CrTlF3 (No. 221) was studied in PBEsol, where its density equals 7.214 g/cm³, its mean distance to the nearest neighbour equals 2.254 Å, its lattice constant a equals 4.163 Å and its mean distance from the Tl site to its 12 nearest neighbours equals 2.944 Å.
Ni6Ge2P (No. 189) (+2% equibiaxial strain in (0001)) was studied in WC, where its density of states within about 0.2 eV of the Fermi level equals 0.217 states/eV per atom.
h-boron nitride (-1% equibiaxial strain in (0001)) was studied in rVV10, where its volume equals 9.0 Å³/atom. As measured, unstrained BN (P63/mmc) has a volume of 9.04 Å³/atom (diffraction).
ordered InP0.25As0.75 (No. 215) ([111] axis strained uniaxially by -0.8%) was studied in PBEsol, where its calculated band gap equals 0.00 eV.
TiZrHf2Se8 (No. 111) was studied in LDA, where its volume equals 22.0 Å³/atom.
delafossite silver aluminate (No. 166) was studied in PBE (remark: without LO-TO splitting), where its top optical phonon equals 587 cm-1. In experiments on it, the highest zone-centre phonon is 711 cm⁻¹ (3-layer polytype, powder, Raman).
Within r2SCAN, TiHfPb2O6 (No. 25) (remark: doubtful: it includes the strain energy of another functional's geometry) is found to have an energy of formation of -2.72 eV/atom.
Within SevenNet-0 (machine-learned potential), VCaSrO4 (No. 107) is found to have a shear modulus (Hill average) of 41.11 GPa, a Young's modulus (Hill average) of 112.0 GPa, an elastic constant C11 of 165.8 GPa, an elastic constant C12 of 129.2 GPa, an elastic constant C13 of 106.7 GPa and an elastic constant C33 of 198.1 GPa.
Within GFN1-xTB (tight binding), Ga3ScO6 (No. 8) (+1% equibiaxial strain in (001)) is found to have an energy relative to the unstrained cell of 1.537 meV/atom and a mean in-plane stress, positive in tension of 2.368 GPa.
Within PBE, PbZrO3 (Amm2) (-2.4% biaxial strain in the (001) plane) is found to have a longest distance from Zr to its first shell of neighbours of 2.258 Å and a strain normal to the (001) plane of 2.328 %.
wurtzite indium arsenide (-1% equibiaxial strain in (0001)) was studied in PBEsol, where its strain normal to the (0001) plane equals 0.581 %.
Within HSEsol, ordered CdSe0.75Te0.25 (No. 8) is found to have a calculated smallest direct gap of 1.287 eV.
Within PBE, NaCl-type gallium nitride ([111] axis strained uniaxially by +0.8%) is found to have a mean electron mass of 0.22 m_e. When unstrained GaN (wurtzite, P63mc) is measured, the electron mass is 0.2 m_e.
Within PBE, ordered Hf0.75Zr0.25O2 (No. 115) is found to have a volume of 11.3 Å³/atom.
MnVLa2S6 (No. 225) was studied in MACE-MPA-0 (machine-learned potential) (remark: not the ground state), where its energy of formation equals -1.24 eV/atom.
Within MACE-MPA-0 (machine-learned potential), ordered NiSi0.25Ge0.75 (No. 6) (+3% equibiaxial strain in (001), other strain components zero) is found to have an energy relative to the unstrained cell of 21.94 meV/atom and a mean in-plane stress, positive in tension of 8.124 GPa.
Within MACE-MPA-0 (machine-learned potential), Ba2AgSb (Fm-3m) (-1% biaxial strain in the (110) plane) is found to have a lowest optical phonon at the zone centre (negative if imaginary) of 56.91 cm⁻¹.
Au (Fm-3m) (+4.5% biaxial strain in the (001) plane) was studied in PBE, where its density of states within about 0.2 eV of the Fermi level equals 0.292 states/eV per atom, its mean Fermi velocity equals 13.46 10⁵ m/s and its mean in-plane stress, positive in tension equals 0.764 GPa.
Within B3PW91, cubic aluminum phosphide is found to have a calculated smallest direct gap of 4.611 eV. Measurements on it find a smallest direct gap of 3.62 eV.
Within PBEsol, SnCsI2Br (No. 74) (ordered variant in C2/m) is found to have an energy relative to the P4/mmm order of 2.352 meV/atom.
ordered Ta0.5Nb0.5P (No. 25) was studied in rev-vdW-DF2, where its volume equals 16.0 Å³/atom.
Within PBE+D3, Hg3S2Se (No. 5) is found to have a mean electron mass of 0.66 m_e.
Within PBEsol, CuPt-ordered GaP0.5As0.5 ([11-20] axis strained uniaxially by +1.5%) is found to have a volume of 22.0 Å³/atom.
GaCd2CuS4 (No. 121) (-1.2% equibiaxial strain in (100)) was studied in PBE, where its volume equals 22.2 Å³/atom.
Within PBE, AgAsO3 (No. 160) (remark: without LO-TO splitting) is found to have a top optical phonon of 860 cm-1.
Within PET-MAD-S 1.6 (machine-learned potential), CdMgF4 (Cmmm) is found to have an energy of formation of -3.14 eV/atom.
Within PET-OMat-S (machine-learned potential), ordered Sn0.5Ge0.5Te (No. 123) (-1% equibiaxial strain in (100)) is found to have a volume of 29.7 Å³/atom.
Within HSE06, anatase (titanium dioxide) (+4.5% shear deformation between [110] and [001]) is found to have a calculated smallest direct gap of 3.912 eV. In experiments on unstrained TiO2 (anatase, I41/amd), the smallest direct gap is 3.5 eV.
alpha-Si3N4 (P31c) (+0.8% biaxial strain in the (11-20) plane) was studied in PBE, where its lattice constant a equals 7.845 Å, its lattice constant c equals 5.705 Å, its density equals 3.085 g/cm³, its mean distance to the nearest neighbour equals 1.745 Å, its shortest distance from Si to its first shell of neighbours equals 1.739 Å and its longest distance from Si to its first shell of neighbours equals 1.769 Å. Experiment gives unstrained Si3N4 (α, P31c) a = 7.748, c = 5.618 Å (298 K) and a density of 3.2 g/cm³ (ceramic, hot pressed).
gamma titanium aluminide was studied in SCAN (remark: without LO-TO splitting), where its top optical phonon equals 271 cm-1.
Within PBE+D3(BJ), AuBiBr4 (Cmmm) is found to have a density of 6.127 g/cm³, a mean distance to the nearest neighbour of 2.816 Å, a lattice constant a of 9.328 Å, a lattice constant b of 10.18 Å, a lattice constant c of 4.142 Å and a mean distance from the Br site to its first shell of neighbours of 2.832 Å.
Within MACE-MPA-0 (machine-learned potential), SnGe2O6 (No. 5) is found to have a bulk modulus of 26 GPa.